formula, space group, case, experiment, functional, result
LaAlO3, No. 74, -, "LaAlO3 (rhombohedral perovskite, R-3c): density 6.51 g/cm³", GGA-PBEsol, a-axis lattice constant 5.345 Å; unit-cell edge length b 7.548 Å; unit-cell parameter c 5.369 Å; ρ_calc 6.559 g cm⁻³; average nearest-neighbor distance ⟨d_NN⟩ 2.012 Å; shortest La–X distance (X in the first shell) 2.455 Å
Zn3SiO5, No. 129, "(001) biaxial strain, ε = -1%", -, GGA-PBE, a-axis lattice constant 6.401 Å; unit-cell parameter c 4.784 Å; ρ_calc 5.154 g cm⁻³; average nearest-neighbor distance ⟨d_NN⟩ 1.809 Å; shortest Zn–X distance (X in the first shell) 1.911 Å; d_max from Zn to its first coordination shell 2.366 Å
Fe4V4Si7, No. 139, -, -, GGA-PBE, a-axis lattice constant 12.36 Å; unit-cell parameter c 4.812 Å
Au3Ag3Sn2, Pmm2, at 10 GPa, -, GGA-PBEsol, a-axis lattice constant 2.942 Å; unit-cell edge length b 9.175 Å; unit-cell parameter c 5.162 Å; ρ_calc 13.73 g cm⁻³; average nearest-neighbor distance ⟨d_NN⟩ 2.818 Å; shortest Sn–X distance (X in the first shell) 2.915 Å
TaNb3O8, No. 65, "ε_[001] = +0.5%, uniaxial", -, GGA-PBEsol, a-axis lattice constant 6.947 Å; unit-cell edge length b 6.956 Å; unit-cell parameter c 5.802 Å; ρ_calc 6.961 g cm⁻³; average lateral strain -0.164 %
MnZn3SeTe3, No. 38, -, -, GGA-PBEsol, a-axis lattice constant 4.256 Å; unit-cell edge length b 8.411 Å; unit-cell parameter c 11.99 Å; ρ_calc 5.516 g cm⁻³; average nearest-neighbor distance ⟨d_NN⟩ 2.542 Å; shortest Te–X distance (X in the first shell) 2.596 Å
Tl2Pb2CuO6, No. 139, -, -, GGA-PBE, a-axis lattice constant 3.831 Å; unit-cell parameter c 23.29 Å; ρ_calc 9.547 g cm⁻³; average nearest-neighbor distance ⟨d_NN⟩ 2.117 Å
α-SeBr, -, "(010) biaxial strain, ε = +0.8%", "SeBr (Aea2): a = 14.069, b = 6.744, c = 5.309 Å (diffraction, on the paper's own axes)", rev-vdW-DF2, a-axis lattice constant 15.28 Å; unit-cell edge length b 6.356 Å; unit-cell parameter c 4.762 Å; ρ_calc 4.563 g cm⁻³; average nearest-neighbor distance ⟨d_NN⟩ 2.401 Å; shortest Br–X distance (X in the first shell) 2.465 Å
HfTiNb2N4, No. 10, "(001) biaxial strain, ε = +0.75%", -, GGA-PBEsol, a-axis lattice constant 5.367 Å; unit-cell edge length b 3.109 Å; unit-cell parameter c 5.351 Å; ρ_calc 9.244 g cm⁻³; average nearest-neighbor distance ⟨d_NN⟩ 2.167 Å; shortest Hf–X distance (X in the first shell) 2.185 Å
FeTeSe, Pmn21, -1.5% uniaxial strain along [010], -, GGA-PBEsol, a-axis lattice constant 3.722 Å; unit-cell edge length b 4.870 Å; unit-cell parameter c 5.952 Å; ρ_calc 8.079 g cm⁻³; average nearest-neighbor distance ⟨d_NN⟩ 2.405 Å; shortest Fe–X distance (X in the first shell) 2.374 Å
merenskyite (PdTe2), -, under 8 GPa, "PdTe2 (CdI2 type, P-3m1) at ambient pressure: density 8.29 g/cm³ (polycrystal); PdTe2 (merenskyite, P-3m1) at ambient pressure: a = 4.037, c = 5.132 Å", r²SCAN, a-axis lattice constant 3.977 Å; unit-cell parameter c 4.938 Å; ρ_calc 8.876 g cm⁻³; average nearest-neighbor distance ⟨d_NN⟩ 2.674 Å; shortest Pd–X distance (X in the first shell) 2.674 Å; d_max from Pd to its first coordination shell 2.674 Å
bcc Cr, -, under 3 GPa, "Cr (Im-3m) at ambient pressure: a = 2.88 Å; Cr (bcc, Im-3m) at ambient pressure: density 7.19 g/cm³ (293 K)", GGA-PBEsol, a-axis lattice constant 2.806 Å; ρ_calc 7.814 g cm⁻³; average nearest-neighbor distance ⟨d_NN⟩ 2.430 Å; shortest Cr–X distance (X in the first shell) 2.430 Å; d_max from Cr to its first coordination shell 2.430 Å; volume strain ε_V -1.029 %